Calculated properties

| Formula | Symmetry | System | Functional | Result | measured |
|---|---|---|---|---|---|
| L10 CrPt | - | - | PBE | ΔH_f -0.33 eV per atom | - |
| Ba3TeO6 (barium orthotellurate) | No. 225 | - | HSE06 | calculated E_g^dir 5.35 eV | - |
| Al2Zn2Zr | No. 65 | - | r2SCAN | crystal density 5.65 g/cm^3; decomposition energy ΔE_d (compound minus competing phases) 30 meV atom⁻¹; atomisation energy per atom 3.55 eV per atom; density of states at the Fermi level 0.31 per eV per atom | - |
| TbNiAl2 | Cmcm | - | r2SCAN | bulk modulus K 97 GPa | - |
| ZrTiGa | P63/mmc | - | r2SCAN | volume 17.9 A^3/atom | - |
| BeCo3NiO8 | No. 160 | - | r2SCAN+U | crystal density 5.31 g/cm^3; decomposition energy ΔE_d (compound minus competing phases) 106 meV atom⁻¹ | - |
| rhombohedral silver bismuth diselenide | - | - | r2SCAN+rVV10 | calculated energy gap 0.45 eV | AgBiSe2 (P-3m1): band gap 0.6 eV (at an unstated temperature) |
| F6Mn2Zn | No. 12 | - | r2SCAN | net spin moment 0.56 Bohr magnetons per atom | - |
| Mn2NbO8Sb | No. 44 | - | PBE | volume 11.4 A^3/atom | - |
| Ag4Ca3Pb2 | No. 187 | - | r2SCAN | ΔH_f -0.39 eV per atom | - |
| CrO(OH) | Pnma | - | r2SCAN+rVV10 | ΔH_f -1.98 eV per atom | Cr2O3(H2O) (phase not stated): formation enthalpy -358 kcal/mol (298 K) |
| AsBa2Mn3P3 | No. 44 | transition: Néel | r2SCAN fit to orders, mean field | molecular-field Néel point (fit to ordered spin states) 1515 K | - |